Simulation summary

PBEsol run on tetragonal ZnAu3Sc4 (P4/mmm) finished: formation energy per atom = -0.7 eV/atom
PBEsol run on tetragonal Pd2Ni2Ba2Sb3 (I-4m2) finished: DOS near EF (about ±0.2 eV) = 0.588 states/eV per atom, isotropic shear modulus μ (Hill approximation) = 28.60 GPa, modulus of elasticity (Hill average) = 76.24 GPa, elastic stiffness coefficient c11 = 117.1 GPa, elastic stiffness coefficient c12 = 47.03 GPa, elastic stiffness coefficient c13 = 58.44 GPa
r2SCAN run on Nb3VO8 (Pmmm), -1.6% uniaxial strain along [100] finished: d_max from Nb to its first coordination shell = 2.064 angstrom, mean lateral strain ε_lat = 0.511 %
r2SCAN run on cubic Mn6LuSe8 (Fm-3m) (remark: not the ground state) finished: calculated electronic band gap = 0.0 eV
HSE03 run on monoclinic ThK4O4 (C2/m) finished: calculated Eg (direct) = 2.448 eV, isotropic shear modulus μ (Hill approximation) = 17.36 GPa, modulus of elasticity (Hill average) = 43.75 GPa, polycrystalline Poisson's ratio ν (Hill average) = 0.260, longitudinal wave velocity of the polycrystalline aggregate = 3.680 km/s, polycrystalline shear wave velocity = 2.095 km/s
HSE06 run on hexagonal ZnMg2BN3 (P63/mmc), -2.25% biaxial strain in the (0001) plane finished: calculated electronic band gap = 2.2 eV
r²SCAN+D3(BJ) run on C8H6BrN3O2 (P-1), at 2 GPa (remark: without LO-TO splitting) finished: highest optical phonon frequency at Γ = 3201 cm-1
HSE06 run on FeB-type TiSi (Pnma), +4.5% shear strain between [010] and [001] finished: DOS near EF (about ±0.2 eV) = 0.197 states/eV per atom, ΔE vs. the undeformed cell = 9.597 meV atom⁻¹, shear stress = 4.654 GPa
PBEsol+U run on hexagonal La3O (P6322), on the lattice of Y3O finished: calculated electronic band gap = 0.0 eV
HSE06 run on orthorhombic PtNa2S2 (Immm), +0.8% uniaxial strain along [010] finished: calculated electronic band gap = 1.8 eV
r2SCAN run on trigonal PdCo2Nb3Si3 (P3m1) finished: average volume per atom = 16 Å³/atom
GFN1-xTB (tight binding) run on Pb4STe3 (R-3m), R3m order with 25% unlike pairs (remark: doubtful: it includes the strain energy of another functional's geometry) finished: relative energy E_rel (reference: R-3m ordering) = 0.153 meV atom⁻¹
BEEF-vdW run on LaRhGa (P-62m) finished: formation energy per atom = -0.8 eV/atom
PBEsol run on orthorhombic TiMnAgSe4 (Imma) finished: formation energy per atom = -0.6 eV/atom
LDA run on rhombohedral Sc2CoO (R-3m) finished: DOS near EF (about ±0.2 eV) = 0.690 states/eV per atom, average Fermi velocity = 3.087 10⁵ m/s
PBEsol run on rhombohedral GaAgMgBa (R3m), at 1.5 GPa finished: average volume per atom = 26 Å³/atom
PBEsol run on rhombohedral AlGaInScO6 (R3) finished: isotropic shear modulus μ (Hill approximation) = 81.51 GPa, modulus of elasticity (Hill average) = 205.6 GPa, elastic stiffness coefficient c11 = 338.6 GPa, elastic stiffness coefficient c12 = 161.0 GPa, elastic stiffness coefficient c13 = 57.72 GPa
WC run on tetragonal ZrHf3O8 (P-4m2), -2% biaxial strain in the (110) plane finished: calculated Eg (direct) = 4.287 eV
r2SCAN run on monoclinic SnGeSi7C3 (Cm), -1.5% biaxial strain in the (001) plane finished: calculated electronic band gap = 0.0 eV
DD-RSH-CAM run on rhombohedral fluorine (F) (R-3m) finished: calculated electronic band gap = 14.2 eV
MACE-MPA-0 (machine-learned potential) run on tetragonal indium bismuthide (InBi) (P4/nmm), +4.5% biaxial strain in the (100) plane finished: lowest ω_opt(Γ) (< 0 if imaginary) = 30.86 cm-1
PET-OMAD-S (machine-learned potential) run on tetragonal PbPd6Sb (P4/mmm) finished: formation energy per atom = -0.4 eV/atom
HSE06+D3 run on trigonal Hf3Br2Cl4 (P3m1), -1.5% biaxial strain in the (0001) plane finished: calculated electronic band gap = 1.0 eV
HSE06 run on monoclinic TiK2Br4I2 (C2/m) finished: minimum first-shell distance around I = 2.770 angstrom, d_max from I to its first coordination shell = 2.770 angstrom
r2SCAN run on Fe13Ge3 (Pm-3m), +1.5% biaxial strain in the (001) plane, other dimensions held finished: net magnetic moment μ = 2.1 μB/atom
PBEsol run on cubic YCaNa3S4 (P-43m) finished: elastic stiffness coefficient c44 = 11.55 GPa, polycrystalline Poisson's ratio ν (Hill average) = 0.373, longitudinal wave velocity of the polycrystalline aggregate = 5.071 km/s, polycrystalline shear wave velocity = 2.282 km/s, Debye temperature derived from elastic moduli = 256.4 K
rVV10 run on monoclinic C4H3Cl2NS (P21/c), at 6 GPa finished: hole effective mass (harmonic mean over directions) = 1.626 m_e
PET-OMat-S (machine-learned potential) run on tetragonal PtSrSi3 (I4mm) finished: formation energy per atom = -0.7 eV/atom
GW (G₀W₀@PBE) run on tetragonal PtRu (P4/mmm), +1.12% shear strain between [001] and [100] finished: DOS near EF (about ±0.2 eV) = 1.367 states/eV per atom, average Fermi velocity = 4.691 10⁵ m/s
PET-OMat-S (machine-learned potential) run on rhombohedral Al3Cu3Ni (R3m) finished: elastic stiffness coefficient c44 = 40.11 GPa, polycrystalline Poisson's ratio ν (Hill average) = 0.342, longitudinal wave velocity of the polycrystalline aggregate = 5.414 km/s, polycrystalline shear wave velocity = 2.650 km/s, Debye temperature derived from elastic moduli = 376.5 K
SG4 run on CrMoB8 (Pmn21), at 8 GPa finished: DOS near EF (about ±0.4 eV) = 0.109 states/eV per atom
CHGNet 0.3.0 (machine-learned potential) run on Ni2CuSn (Fm-3m), -2% biaxial strain in the (111) plane finished: average volume per atom = 13 Å³/atom [measured: unstrained Ni2CuSn (Fm-3m): volume 13.05 Å³/atom (diffraction)]